First-principles data

Calculations on Ge2As2S5 in P-3m1 with r2SCAN+rVV10 yield an electron effective mass m* of 0.19 mₑ.

Calculations on ordered Zr0.5Ti0.5Au4 in P4/m with EAM (force field) yield a shear sound speed (polycrystalline) of 1.132 km s⁻¹ and a Debye temperature from elastic wave velocities of 145.9 K.

Calculations on MgZr2Sn in P4/mmm with GGA-PBEsol yield a Debye temperature from elastic wave velocities of 327.0 K.

With rigid-ion Morse (force field), we obtain for Sr6ZrO8 in Fm-3m (uniaxial [111] strain of +4.5%) an atomic volume of 18.1 Å³ per atom.

Calculations on Ag3Sn in P63/mmc with AM05 yield an atomic volume of 18.1 Å³ per atom. Experimentally, Ag3Sn (Pmmn) has a volume of 18.49 Å³/atom (diffraction).

Calculations on ordered LuInSe2.5S0.5 in Cm with optB88-vdW yield a mh* (harmonic average over directions) of 0.341 mₑ.

Calculations on In2AlGa3P6 in P1 with DFT-LDA (remark: doubtful: it includes the strain energy of another functional's geometry) yield an excess enthalpy over a mechanical mixture of Cc InAl2P3 and Cc InGa2P3 of 1.540 meV per atom.

Calculations on Pt4Zn6LiAu in I4/mmm with r²SCAN yield an electronic density of states near the Fermi level (within about 0.4 eV) of 0.213 states/eV per atom, a VRH shear modulus G of 54.92 GPa, an E_Hill of 146.4 GPa, a C11 of 218.5 GPa, a C12 of 103.2 GPa and a C13 of 128.7 GPa.